Calculated properties

| Compound | Symmetry | Theory | Calculated smallest direct gap [eV] | experimental value |
|---|---|---|---|---|
| CeMgScN3 | Imm2 | HSE06 | 1.79 | - |
| CoBr2 | Pna21, #33 | HSE06 | 3.89 | CoBr2 (P-3m1): band gap = 3.0 eV (film, 1 layer, scanning tunnelling spectroscopy) |